r²SCAN+rVV10 run on Mg2In (Pmmn, no. 59) (remark: doubtful: it includes the strain energy of another functional's geometry) finished: energy of formation = -0.12 eV/atom
HSE06 hybrid DFT run on GaSb3Se4Te2 (R3m, no. 160), +1.6% biaxial strain in the (0001) plane, other dimensions held finished: calculated smallest direct gap = 0.673 eV
HSE06 hybrid DFT run on LiTl2AlF6 (Fm-3m, no. 225) finished: calculated smallest direct gap = 5.596 eV
HSE12s run on Co6SiGe (Fm-3m) finished: calculated band gap = 0.00 eV
HSE06 hybrid DFT run on ZnTe (P6_422, no. 181) (remark: without LO-TO splitting) finished: top optical phonon = 191 cm-1; vs expt.: ZnTe (zinc blende, F-43m): highest zone-centre phonon = 177 cm⁻¹ (single crystal, 300 K, off-resonance Raman)
HSE06+D3(BJ) run on AsSI (C2/m), on the lattice of SbSI (remark: without LO-TO splitting) finished: top optical phonon = 400 cm-1
r2SCAN meta-GGA run on wurtzite CdSe (P6_3mc, no. 186) (remark: without LO-TO splitting) finished: top optical phonon = 185 cm-1
optB88-vdW run on ordered Hf1.5Zr0.5Rh (P4mm, no. 99) finished: volume = 18.8 Å³/atom